Sn8AuPd [C222, no. 21], at 8 GPa by PET-MAD-S 1.6 (machine-learned potential) → mean atomic volume 22 Å³/atom
GaInO3 [R3c, no. 161], +1.6% biaxial strain in the (0001) plane, other dimensions held by DFT (PBEsol) → lowest Γ-point phonon frequency excluding acoustic modes (imaginary reported as negative) 127.0 cm-1
Sc3In5N8 [P-4, no. 81] by SevenNet-l3i5 (machine-learned potential) → lowest Γ-point phonon frequency excluding acoustic modes (imaginary reported as negative) 88.78 cm-1
HgPbSe2 [R-3m, no. 166] by PW91 (remark: doubtful) → density of states within about 0.2 eV of the Fermi energy 0.164 states/eV per atom
Mg2SnSe6S, sheet by PW91 (remark: doubtful) → conduction band minimum below the vacuum level 4.8 eV
MgCdZn2O4 [P3m1] by r2SCAN0 → calculated energy gap 3.0 eV
NaK2Cl3 [I4/mmm, no. 139], -3% biaxial strain in the (001) plane, other dimensions held by DFT (r2SCAN) → average electron effective mass 0.44 m0
Co [Fm-3m, no. 225], +1.2% biaxial strain in the (001) plane by DFT (PBE) → density of states within about 0.2 eV of the Fermi energy 1.194 states/eV per atom, average vF 3.684 10⁵ m/s, spin polarization near EF -73.82 %, largest on-site spin moment 1.742 μ_B, strain energy 2.400 meV atom⁻¹, half-trace of the in-plane stress tensor (compression negative) 2.932 GPa; vs measured: Co (cubic close-packed (fcc), nanocrystalline, Fm-3m): ordered moment 1.8 μB (film, 21.6 nm, for Co, 300 K, SQUID magnetometry)